Calculations on a (010)-oriented orthorhombic WNbO<sub>4</sub> surface in Cmmm, #65 (10.6 Å film) with PBEsol yield a work function of 4.66 eV.
Calculations on a (11-20)-oriented trigonal CdZnSeTe surface in P3m1, #156 (8.5 Å film) with PBEsol yield an electron affinity of 3.90 eV.
Calculations on a (100)-oriented tetragonal Pb<sub>2</sub>SSe surface in P4/nmm, #129 (8.6 Å film) with HSE06 yield a calculated band gap of 1.57 eV. Experimentally, bulk PbS0.5Se0.5 (alloy, Fm-3m) has a band gap of 0.33 eV (300 K).
Calculations on the (100) surface of HfO2 in P42/nmc (8.9 Å film) with PBE yield an ionization potential of 5.03 eV.
With LDA, we obtain for tetragonal NbS<sub>2</sub> in P4<sub>2</sub>/mnm, #136 a calculated band gap of 0.00 eV. In the lab, NbS2 (phase not stated) shows a band gap of 0 eV (a metal, no gap).
With PBE, we obtain for the (11-20) surface of Bi2Te3-type In2Te3 in R-3m (4.3 Å film) an electron affinity of 4.34 eV.
With MS2, we obtain for tetragonal PtCuAl<sub>4</sub> in I422, #97 a density of states within about 0.2 eV of the Fermi level of 0.378 states/eV per atom.
Calculations on Hf3C2N in Immm with PBEsol yield a density of states within about 0.4 eV of the Fermi level of 0.180 states/eV per atom, a highest zone-centre vibration of the computed cell of 652.0 cm⁻¹, a Drude plasma energy (mean over directions) of 5.744 eV, a resistivity times mean free path, ρλ (mean over directions) of 13.54 10⁻¹⁶ Ω m² and an energy of mixing from HfN and HfC in the Fm-3m structure of -62.05 meV/atom.
With MACE-MPA-0 (machine-learned potential), we obtain for orthorhombic HfTiN in Pmn2<sub>1</sub>, #31 a volume of 13.9 Å³ per atom.
With PBEsol, we obtain for the neutral point defect H<sub>i</sub> in tetragonal rutile VO<sub>2</sub> (24-atom cell) a density of states within about 0.4 eV of the Fermi level of 0.480 states/eV per atom, a spin polarisation near the Fermi level of 68.69 %, a net spin moment of the cell of 8.926 μB and a largest spin moment on one atom of 0.871 μB.
Calculations on Mg2PdZn in P4/mmm with revPBE (remark: doubtful) yield a mean Fermi velocity of 9.752 10⁵ m/s.
Calculations on tetragonal ThCu<sub>2</sub>Si<sub>2</sub> in I4/mmm, #139 with r2SCAN+D3(BJ)-ATM yield a density of states within about 0.2 eV of the Fermi level of 0.272 states/eV per atom.